Computed values

[HSE06 hybrid DFT] GaSc5N6 [P-6m2]: theoretical Eg (direct) = 2.602 eV
[DFT (PBE)] Pb2MnTaSi2 [C2/m]: magnetization M = 0.56 μ_B/atom
[DFT (PBEsol)] BiPTa2O4S4, sheet (remark: doubtful): electron affinity χ = 4.01 eV
[MACE-MPA-0 (machine-learned potential)] PdPtGeSi [Pm]: enthalpy of formation = -0.54 eV per atom
[DFT (PBEsol)] delta-tungsten mononitride [P-6m2], (0001)-plane biaxial strain: -1.5%: atomic volume = 9.9 Å³/atom; vs measured: unstrained WN (P-6m2): volume 10.23 Å³/atom (diffraction)
[PET-OMat-S (machine-learned potential)] yttrium niobate [P21/c]: atomic volume = 13.5 Å³/atom; vs measured: YNbO4 (C2/c): volume 12.22 Å³/atom (diffraction)
[PET-OMAD-S+D3(BJ) (machine-learned potential)] CdRbSb [P4/nmm], (001)-plane biaxial strain: +2.4% (remark: without LO-TO splitting): highest Γ-point phonon frequency = 142 cm^-1
[WC] ordered Ga0.5Al1.5O3 [Cm], -1% [100] uniaxial strain: directional harmonic mean hole mass ⟨1/mh*⟩⁻¹ = 3.594 mₑ
[r2SCAN meta-GGA] In3AuNi2 [Cmmm]: theoretical Eg = 0.00 eV
[DFT-LDA] Hg6Si2O7, two-dimensional crystal, uniaxial ε = -2.4% along the shortest lattice translation: valence band maximum below the vacuum level = 4.98 eV
[HSE06@PBE] ordered GeS0.5Se1.5 [C2], +1.6% [001] uniaxial strain: theoretical Eg (direct) = 2.727 eV
[DFT-LDA] copper gallium diselenide [P3m1]: density of states within about 0.2 eV of the Fermi energy = 0.207 states/eV per atom, average Fermi velocity = 2.476 10⁵ m/s
[DFT (PBEsol)] ordered Ga0.5Al0.5Sb [R3m], -4.5% [11-20] uniaxial strain: average Poisson strain = 1.100 %
[PET-OMat-S (machine-learned potential)] Hf3Nb3C2N4 [C2/m]: lowest q = 0 optical phonon frequency ν_opt (minus sign if imaginary) = 84.06 cm^-1
[DFT (PBEsol)] GaIn2P3 [I-4m2], (110)-plane biaxial strain: -3%: strain along the (110) plane normal = 3.088 %
[r2SCAN+rVV10] GeC [Cm]: theoretical Eg = 0.00 eV